Task: estimate the r²SCAN result for NiIn₂ (I4/mcm) (remark: without LO-TO splitting).
Answer: ω_max(Γ) 201 cm⁻¹

Task: estimate the PET-OMat-S (machine-learned potential) result for beta-Si3N4 (P63/m) (started as P63).
Answer: cell volume per atom 11 Å^3/atom
As measured, it has a volume of 10.42 Å³/atom (diffraction).

Task: estimate the GGA-PBEsol result for W (Im-3m) (+2% biaxial strain in the (111) plane).
Answer: intrinsic resistivity at 300 K 6 μΩ cm
Experimentally, unstrained W (body-centered cubic, Im-3m) has a resistivity of 5.5 μΩ cm.

Q: What does GFN1-xTB (tight binding) give for Ge₂SiC (P-4m2) (-1% [001] uniaxial strain)?
A: The N(E) within ~0.2 eV of E_F is 0.088 states/eV per atom, the strain energy E_s is 0.608 meV per atom and the axial stress under uniaxial loading (tensile positive) is -1.119 GPa.

Task: estimate the GGA-PBEsol result for NbRuN (P4/nmm).
Answer: N(E) within ~0.2 eV of E_F 0.705 states/eV per atom, G_Hill 154.7 GPa, polycrystalline Young's modulus (Hill) 397.6 GPa, elastic tensor component C11 508.0 GPa, elastic tensor component C12 281.8 GPa and elastic tensor component C13 191.2 GPa

Q: What does LDA give for marcasite-type OsP₂?
A: The G_Hill is 168.7 GPa, the polycrystalline Young's modulus (Hill) is 408.2 GPa, the Voigt-Reuss-Hill Poisson ratio ν_VRH is 0.210, the polycrystalline longitudinal elastic wave velocity v_l is 6.877 km s⁻¹ and the transverse elastic wave velocity in the polycrystal is 4.167 km s⁻¹.

Task: estimate the r²SCAN result for RuCuAl₄ (I422).
Answer: product of resistivity and electron mean free path along the c direction 17.48 10⁻¹⁶ Ω m²

Q: What does PET-OMAD-S (machine-learned potential) give for matlockite-type PbFI?
A: The bulk modulus B is 14 GPa.

Q: What does GGA-PBEsol give for rock-salt ScSe (Fm-3m) (remark: doubtful)?
A: The electron-phonon coupling constant λ is 1.106 and the 300 K electron mean free path is 2.038 nm.

Q: What does GGA-PBEsol give for Ti₂Ag (I4/mmm) (-1.5% isotropic strain within the (001) plane)?
A: The lattice parameter a is 2.856 angstrom, the c lattice constant is 12.11 angstrom, the crystal density is 6.843 g cm⁻³, the average distance from each atom to its closest neighbor is 2.797 angstrom, the minimum distance from Ti to its nearest neighbors is 2.768 angstrom and the ε_⊥ (normal to the (001) plane) is 2.252 %.
Measurements on unstrained Ti2Ag (MoSi2 type (C11b), I4/mmm) find a = 2.95 Å.

Q: What does WC give for LiPd₂Sn (Fm-3m)?
A: The theoretical electronic band gap is 0.0 eV.

Task: estimate the PET-OMAD-S (machine-learned potential) result for CdHgZnTe3 (P3m1).
Answer: elastic tensor component C44 13.31 GPa, Voigt-Reuss-Hill Poisson ratio ν_VRH 0.342, polycrystalline longitudinal elastic wave velocity v_l 3.107 km s⁻¹, transverse elastic wave velocity in the polycrystal 1.524 km s⁻¹ and Debye temperature derived from elastic moduli 160.1 K

Q: What does PET-OMAD-S (machine-learned potential) give for α-cristobalite GeO₂?
A: The elastic tensor component C44 is 43.71 GPa, the Voigt-Reuss-Hill Poisson ratio ν_VRH is 0.075, the polycrystalline longitudinal elastic wave velocity v_l is 3.575 km s⁻¹, the transverse elastic wave velocity in the polycrystal is 2.422 km s⁻¹ and the Debye temperature derived from elastic moduli is 320.3 K.
Experiment gives GeO2 (amorphous) a Poisson's ratio of 0.21. Experiment gives GeO2 (rutile, P42/mnm) a longitudinal speed of sound of 8.56 km/s (298 K) and a transverse speed of sound of 4.9 km/s (298 K). Experiment gives GeO2 (tetragonal, P42/mnm) a Debye temperature of 870 K.

Q: What does GGA-PBEsol give for ordered Cd₀.₅Hg₀.₅S (P-4m2)?
A: The bulk modulus B is 61 GPa.

Q: What does GGA-PBEsol give for WNbC (R3m)?
A: The product of resistivity and electron mean free path, averaged over directions is 8.068 10⁻¹⁶ Ω m², the basal-plane ρλ is 7.981 10⁻¹⁶ Ω m², the product of resistivity and electron mean free path along the c direction is 8.247 10⁻¹⁶ Ω m², the Voigt-Reuss-Hill Poisson ratio ν_VRH is 0.363, the polycrystalline longitudinal elastic wave velocity v_l is 5.584 km s⁻¹ and the transverse elastic wave velocity in the polycrystal is 2.586 km s⁻¹.

Q: What does EAM (force field) give for TiAlCu₂ (P4mm) (remark: without LO-TO splitting)?
A: The ω_max(Γ) is 278 cm⁻¹.